HISS+SOC gives triclinic tungsten(VI) oxytetrabromide (space group P1) a calculated band-gap energy of 1.9 eV. HSE06 predicts that tetragonal Ca4SbTe2Cl (space group I4/mmm) has a calculated band-gap energy of 2.0 eV. HSE06 predicts that trigonal AlIn2N3 (space group P3m1) has a calculated band-gap energy of 1.4 eV. LDA gives monoclinic GaZr2Si2 (space group C2/c) a calculated band-gap energy of 0.0 eV. SCAN gives rhombohedral BiGaCd2O6 (space group R3) a calculated band-gap energy of 0.5 eV. HISS+SOC gives tetragonal SnLaZn (space group P4/nmm) a calculated band-gap energy of 0.0 eV. rMS-RPBEl predicts that hexagonal RuW4NbC6 (space group P-6m2) has a calculated band-gap energy of 0.0 eV. r²SCAN+rVV10 gives Ca2PtAuN (space group P4/mmm) (on the lattice of Ca2NiAuN) a calculated band-gap energy of 0.0 eV. Experimentally, SnS (Pnma) at ambient pressure has a band gap of 1.1 eV. HSE06 predicts that α-SnS (space group Pnma) (at 1 GPa) has a calculated band-gap energy of 1.2 eV. LDA gives monoclinic ordered Sn0.5Ge0.5O (space group P21) a calculated band-gap energy of 1.8 eV. AM05 gives Sn3Ge4C (space group P3m1) a calculated band-gap energy of 0.0 eV. HSE06 gives Cs2Li4LaAcAs4 (space group C2/m) a calculated band-gap energy of 1.5 eV. LDA predicts that cubic YBiF6 (space group Fm-3m) has a calculated band-gap energy of 5.2 eV. HISS gives orthorhombic AlW (space group Pmma) a calculated band-gap energy of 0.0 eV. HSE12s predicts that monoclinic Ga4Ni4ScMgLa2 (space group C2/m) has a calculated band-gap energy of 0.0 eV. HSE06 predicts that orthorhombic Ba2Br5 (space group Ibam) (under biaxial strain of -1.5% in the (001) plane) has a calculated band-gap energy of 0.0 eV. HSE06 predicts that rhombohedral V5TiC3 (space group R3) has a calculated band-gap energy of 0.0 eV. HSE06 gives CaY2SnC (space group P4/mmm) a calculated band-gap energy of 0.0 eV. HSE12s+SOC predicts that hexagonal ordered NbSe0.75S0.25 (space group P-6m2) (at p = 5 GPa) has a calculated band-gap energy of 0.0 eV. r²SCAN predicts that rhombohedral NiIr4Si2 (space group R-3m) (under biaxial strain of +4.5% in the (0001) plane) has a calculated band-gap energy of 0.0 eV. evGW@r²SCAN gives orthorhombic CdPb3S4 (space group Pmmm) a calculated band-gap energy of 0.7 eV. LDA predicts that monoclinic VCu2LiSeS3 (space group Cm) has a calculated band-gap energy of 0.9 eV. Measurements on BaSe (Fm-3m) find a band gap of 3.6 eV. GW (G₀W₀@PBEsol) predicts that rock-salt BaSe (space group Fm-3m) has a calculated band-gap energy of 3.1 eV. LC-ωPBE gives orthorhombic ordered Ca0.5Ba0.5TiO3 (space group Amm2) a calculated band-gap energy of 8.9 eV. TASK predicts that trigonal IrLiO2 (space group P-3m1) has a calculated band-gap energy of 2.5 eV. TPSSh predicts that monoclinic ordered LiTa1.5Nb1.5O8 (space group C2) has a calculated band-gap energy of 4.1 eV. r²SCAN predicts that V4MoAl (space group P4/mmm) has a calculated band-gap energy of 0.0 eV. HSE06 predicts that tetragonal ZnPb4S3Se2 (space group I4mm) has a calculated band-gap energy of 0.9 eV. PBE0 gives monoclinic ordered Sr2Zn0.5Cd0.5Bi2 (space group Cm) a calculated band-gap energy of 0.9 eV. PBE0@PBE predicts that trigonal Zn3S2Se (space group P3m1) (under biaxial strain of +3% in the (0001) plane) has a calculated band-gap energy of 3.3 eV. r²SCAN predicts that tetragonal Ga3IrLa (space group I4mm) (same cell size and shape as LaNiGa3) has a calculated band-gap energy of 0.0 eV. DD-RSH-CAM gives rhombohedral BiCa2SbO6 (space group R-3) a calculated band-gap energy of 4.7 eV.